Computed values

triclinic Ca5Y7Al16Cr2Si2O48 in #1 | r²SCAN+U | V/N: 11 Å^3/atom
orthorhombic intermetallic AgAuZn5 in #74 | r²SCAN | V/N: 16 Å^3/atom
orthorhombic chromium vanadium oxide CrVO5 in #62 | r²SCAN+U | V/N: 13 Å^3/atom
LaY2Ru2 in P4/mbm | r²SCAN | V/N: 23 Å^3/atom
Sc2Pt4SnSi in Amm2 | r²SCAN | V/N: 17 Å^3/atom
Mg2Rh5Si3 in Cmc21 | r²SCAN | V/N: 14 Å^3/atom
K4AgBr6 in P4/mnc | r²SCAN+rVV10 | V/N: 30 Å^3/atom
orthorhombic intermetallic Au5Sn in #65 | r²SCAN | V/N: 18 Å^3/atom; vs experimental value: Au5Sn (R32): volume = 17.88 Å³/atom (diffraction)
Ba4Mn3ThO12 in R-3m | r²SCAN+U | V/N: 14 Å^3/atom
MgAu6Sb in P4/mmm | r²SCAN | V/N: 18 Å^3/atom
monoclinic ordered TiPtSn0.5Ge0.5 in #6 | r²SCAN | V/N: 19 Å^3/atom
LiInF4 in Pbcn | r²SCAN | V/N: 12 Å^3/atom; vs experimental value: volume = 11.54 Å³/atom (diffraction)
monoclinic rubidium thallium uranium telluride Rb3TlU2Te6 in #12 | r²SCAN+rVV10 | V/N: 39 Å^3/atom
CaHfPd6 in P4/mmm | r²SCAN | V/N: 16 Å^3/atom
KHf2N3 in Cmcm | r²SCAN | V/N: 16 Å^3/atom
orthorhombic intermetallic NbNi2Zn in #59 | r²SCAN | V/N: 13 Å^3/atom